Calculated properties

BAlAs2 in Pmm2 by DFT-PBEsol (remark: without LO-TO splitting) → ω$_{max}$(Γ) 622 cm^-1
BiSb$_3$S$_4$Se$_2$ in Cm by rVV10 (remark: doubtful: the gap is so narrow that the bands may be inverted) → hole conductivity effective mass (directional harmonic mean) 0.457 m₀
SiSeS in P2/m by r²SCAN+D4 → SiS$_2$–SiSe$_2$ mixing energy (P$\bar{3}$m1 endmembers as reference) 16.45 meV per atom
YNi$_4$Al in Cmmm by DFT-r2SCAN → electrical resistivity at 300 K 13.0 μΩ-cm
Ra4S3O in C2/m by DFT-PBEsol → average high-frequency dielectric constant 5.208, directionally averaged long-wavelength refractive index 2.282
Cs$_3$LaLu$_2$S$_6$ in Cm by DFT-r2SCAN (remark: doubtful) → CBM effective mass 0.57 m₀
half-Heusler TaPtGa, +2% strain along [110], no Poisson relaxation by DD-RSH-CAM → theoretical minimum direct energy gap 1.063 eV
strontium peroxide in C2/c by DFT-r2SCAN (remark: doubtful: two programs disagree under PBEsol) → κ$_l$,avg (300 K) 4.146 W m-1 K-1, mean phonon thermal conductivity κ$_{ph}$ at room temperature, excluding phonon-isotope scattering 4.152 W m-1 K-1
CaPd$_2$As$_2$P$_2$ in Immm by DFT-PBEsol → formation enthalpy -0.46 eV per atom
magnesium metasilicate in Ibam by DFT-PBEsol → hole conductivity effective mass (directional harmonic mean) 2.136 m₀
w-boron arsenide, [0001] axis strained uniaxially by -3% by CAM-B3LYP → theoretical bandgap 4.50 eV; vs experiment: unstrained BAs (cubic (zinc blende), F-43m): band gap 1.82 eV (single crystal, 300 K, UV-visible absorption)
AuPbCl$_3$ in Pm, in the AgPbCl$_3$ lattice by DFT-PBEsol → min. optical phonon freq. at Γ (imag. as negative) 42.55 cm^-1, average high-frequency dielectric constant 3.921, directionally averaged long-wavelength refractive index 1.980